| Crystal | Symmetry | Case | Theory | Calculated direct gap Eg,dir [eV] | observed |
|---|---|---|---|---|---|
| ordered PbS₀.₅Se₀.₅ (112̄0) | R3̄m, No. 166 | 8.5 Å film | HSE | 1.821 | bulk PbS0.5Se0.5 (alloy, Fm-3m): band gap 0.33 eV (300 K) |
| I8 Mg1 Pb3 | P2/m, No. 10 | freestanding sheet, 1 layer | PBE0@PBE | 4.145 | - |
| K1 Mg1 Sb1 (1 0 0) | P4/nmm, No. 129 | 14.5 Å film | HSE06@PBE | 1.556 | - |
| Nowotny–Juza LiZnN (1 1 0) | - | 8.6 Å film | GGA-PBEsol | 0.628 | bulk LiZnN (F-43m): band gap 1.98 eV (photoacoustic spectroscopy) |
| ordered InSe₀.₅S₀.₅ | P3̄m1, No. 164 | freestanding sheet, 1 layer | r2SCAN+D4 | 2.192 | - |
| Ge1 N2 O1 Si1 (0 0 1) | P2₁, No. 4 | 19.3 Å film | HSE06@PBE | 4.516 | - |
| Hf2 Se6 Zr1 | C2/m, No. 12 | freestanding sheet, 2 layers | HSE | 1.187 | - |
| ordered AlP₀.₅Sb₀.₅ (112̄0) | R3m, No. 160 | 12.4 Å film | PBE0@PBE | 2.337 | - |